Q: What does HSE06 give for HfPtPdAu intermetallic (I-4m2)?
A: The volume is 16.6 Å³/atom.

Task: estimate the LDA result for Na2LiGaI4 (I4/mmm).
Answer: calculated band gap 1.59 eV

Task: estimate the RPA@r2SCAN result for CaPd2PSi (I4mm).
Answer: formation energy -0.82 eV/atom

Q: What does PET-OMAD-S (machine-learned potential) give for lithium barium strontium phosphide (Li4Ba3SrP4) (C2/m)?
A: The bulk modulus is 39 GPa.

Task: estimate the r²SCAN result for tin mercury zinc telluride (SnHg2ZnTe4) (R3m).
Answer: electron effective mass 0.10 m_e

Q: What does HSE06 give for cesium magnesium hydride (Cs2MgH4) (I4/mmm) (uniaxial [100] strain of -0.8%) (remark: without LO-TO splitting)?
A: The highest zone-center phonon is 1034 cm-1.

Q: What does PBEsol give for LiSr2O6I (R-3)?
A: The volume is 12.4 Å³/atom.

Task: estimate the PBEsol result for carborundum (SiC) (Imm2).
Answer: volume 10.8 Å³/atom
Experimentally, SiC (R3m) has a volume of 10.33 Å³/atom (diffraction).

Q: What does EAM (force field) give for Ta4W3 intermetallic (I4/mmm) (remark: without LO-TO splitting)?
A: The highest zone-center phonon is 175 cm-1.

Q: What does HSE12 give for Ga4BP4Sb (R3m) (at 3 GPa)?
A: The density of states within about 0.2 eV of the Fermi level is 0.027 states/eV per atom.

Q: What does PBEsol+DMFT give for Rh3IrAl4 intermetallic (P4/mmm)?
A: The largest lasting moment of a d shell in the paramagnet is 0.066 μB, the largest instantaneous moment of a d shell is 1.120 μB and the mass enhancement of the quasiparticles is 1.063.

Q: What does HSE06 give for Li2AlBS4 (I-4)?
A: The lowest optical phonon at the zone centre (negative if imaginary) is 146.1 cm⁻¹.

Task: estimate the PBEsol result for MgZnSiO4 (Cmc21).
Answer: volume 8.9 Å³/atom

Task: estimate the PBEsol result for CdAsO2Cl (P21/m).
Answer: formation energy -1.20 eV/atom

Task: estimate the optB86b-vdW+SOC result for Pt4Pd6LiNi intermetallic (I4/mmm).
Answer: density of states within about 0.4 eV of the Fermi level 1.321 states/eV per atom, largest spin moment on one atom 0.718 μB and largest orbital moment on one atom, in size 0.085 μB

Task: estimate the LDA result for Ga6AlP5As2 (R3m).
Answer: calculated smallest direct gap 1.066 eV